Simulation summary

Formula	Space group	System	Functional	Remark	Result	lab value
Ag2 As1 Ba2 P1	P-6m2	-	SevenNet-0 (machine-learned potential)	-	volume 27.8 Å3/atom	-
La4 N2 Te3	Pnnm	-	MACE-MPA-0+D3(BJ) (machine-learned potential)	without LO-TO splitting	highest-frequency Γ mode without LO–TO splitting 435 cm-1	-
TaNbAs2	Imm2	-	rSCAN	-	E$_{form}$ -0.73 eV/atom	-
cubic GeTe	-	-	PET-MAD-S 1.6 (machine-learned potential)	-	volume 26.6 Å3/atom	volume 27.16 Å³/atom (diffraction)
I3 La5 Si5	C2/m	-2% biaxial strain in the (001) plane	GGA-PBEsol	-	maximum first-shell bond length around silicon 2.447 angstrom; out-of-plane strain normal to (001) 1.898 %	-
Ni3 Pt1	Cmmm	-	GGA-PBEsol	-	magnetic moment per atom 0.54 Bohr magnetons per atom	Ni0.75Pt0.25 (alloy): saturation moment per atom 0.44 μB
F6 Ga1 Li1 Pd1	P-31c	+1% biaxial strain in the (0001) plane	GGA-PBEsol	-	electronic DOS in a window of about ±0.4 eV centered on the Fermi energy 0.556 states/eV per atom; energy relative to the unstrained structure 0.519 meV per atom; average in-plane stress (σ$_{xx}$ + σ$_{yy}$)/2 (tensile > 0) 1.055 GPa	-
As1 Ba1 P1 Sn2	P4mm	at 3 GPa	r²SCAN	-	change in cell volume -7.201 %	-
Bi1 Li2 Nb1 O6	R3	-0.5% biaxial strain in the (0001) plane	PBE0@PBE	-	calculated E$_g$ 3.82 eV	-
O6 Pb2 Sn1 Zr1	Pmm2	-	GGA-PBEsol	-	reciprocal of the direction-averaged inverse hole effective mass 0.632 m_0	-
Nb1 P1	I4$_1$md	-	GGA-PBE	-	a-axis lattice constant 3.343 angstrom; c lattice constant 11.43 angstrom; crystal density 6.441 g/cm3; mean nearest-neighbor separation 2.540 angstrom; shortest P–X distance (X in the first shell) 2.540 angstrom; maximum first-shell bond length around phosphorus 2.546 angstrom	a = 3.33, c = 11.38 Å (NbAs type), density 6.54 g/cm³ (β, X-ray)
In1 O3 Sc1	R3c	-	RPBE	-	reciprocal of the direction-averaged inverse hole effective mass 1.865 m_0	-
Ni4In5Ga3	P-43m	-	MACE-MPA-0 (machine-learned potential)	-	E$_{form}$ -0.16 eV/atom	-
Pt2 Te6 W1	C2/m	-	r2SCAN+rVV10	doubtful: it includes the strain energy of another functional's geometry	E$_{form}$ -0.15 eV/atom	-
In1 O3 Pb1	Pm-3m	-	GGA-PBE	-	volume 15.3 Å3/atom	-
Al1 B1 Bi1 Pd6	P-6	-	PET-OMat-S (machine-learned potential)	-	volume 15.4 Å3/atom	-
Na2PbSnO4	P-6m2	-	revTPSS	-	E$_{form}$ -1.36 eV/atom	-
MoSSe	P-6m2	+1.6% biaxial strain in the (0001) plane	PBE+D3(BJ)	doubtful	static dielectric constant 14.3	-
Ge4 S1 Se2 Te1	Pm	-	LDA	-	reciprocal of the direction-averaged inverse hole effective mass 0.749 m_0	-
S2 W1	P4$_2$/mnm	-	PET-OMAD-S (machine-learned potential)	without LO-TO splitting	highest-frequency Γ mode without LO–TO splitting 499 cm-1	S2 W1 (P63/mmc): highest zone-centre phonon 438 cm⁻¹ (at 300 K, by infrared reflectance, on a pressed pellet)
Ti1 W2	Cmmm	+1.5% biaxial strain in the (001) plane	revPBE	-	electronic DOS in a window of about ±0.2 eV centered on the Fermi energy 1.017 states/eV per atom; energy relative to the unstrained structure 6.920 meV per atom; average in-plane stress (σ$_{xx}$ + σ$_{yy}$)/2 (tensile > 0) 4.263 GPa	-
Al2 As3 Ga4 P3	P1	-	HSEsol	-	calculated direct band gap 2.182 eV	-
ordered HgTe$_{0.75}$Se$_{0.25}$	P-43m	-	LDA	-	E$_{form}$ -0.15 eV/atom	-
Ca1 O6 Pb1 Sn2	P4/mmm	at 8 GPa	LDA	-	calculated E$_g$ 1.35 eV	-
Ge1 Si2	Cm	+0.75% biaxial strain in the (001) plane	GGA-PBEsol	-	a-axis lattice constant 20.29 angstrom; length of lattice vector b 3.932 angstrom; c lattice constant 6.733 angstrom; crystal density 3.365 g/cm3; mean nearest-neighbor separation 2.379 angstrom; shortest Ge–X distance (X in the first shell) 2.398 angstrom	-
C1 N2 Ta2 W1	Pm	+2.4% uniaxial strain along [001]	r2SCAN+rVV10	-	electronic DOS in a window of about ±0.2 eV centered on the Fermi energy 0.134 states/eV per atom	-
Te8 V1 W1 Zr2	-	two-dimensional (2D) nanosheet	LDA	not the ground state	electronic DOS in a window of about ±0.2 eV centered on the Fermi energy 0.673 states/eV per atom; DOS spin polarization near E$_F$ 25.36 %	-
Ti2Ag	I4/mmm	+3% uniaxial strain along [110], other dimensions held	LDA	-	electronic DOS in a window of about ±0.2 eV centered on the Fermi energy 0.712 states/eV per atom; average Fermi velocity 3.341 10⁵ m/s; energy relative to the unstrained structure 7.124 meV per atom; uniaxial stress (tension positive) 4.689 GPa	-
C1 Zr1	R3m	-	rev-vdW-DF2	-	crystal density 6.426 g/cm3; mean nearest-neighbor separation 2.348 angstrom; a-axis lattice constant 3.294 angstrom; c lattice constant 17.04 angstrom; mean Zr-site bond distance (CN = 3) 2.336 angstrom	C1 Zr1 (Fm-3m): density 6730 kg/m³
Ag2 Mn1 Rh1	Fm-3m	at 3 GPa	GGA-PBE	-	magnetic moment per atom 1.16 Bohr magnetons per atom	-
Ag6 In1 Sn1	P4/mmm	+1% biaxial strain in the (100) plane	GGA-PBE	doubtful	electronic DOS in a window of about ±0.2 eV centered on the Fermi energy 0.272 states/eV per atom	-
TlNbO4	Cmmm	-	MACE-MPA-0 (machine-learned potential)	-	lowest optical phonon frequency at Γ (imaginary shown as negative) -132.4 cm-1	-